DFT results

[DFT (PBEsol)] α-Ga, (001) plane strained biaxially by -3.6% (remark: without LO-TO splitting): highest optical phonon frequency at Γ = 252 cm^-1; vs lab value: unstrained Ga (Cmce): highest zone-centre phonon 246 cm⁻¹ (Raman scattering)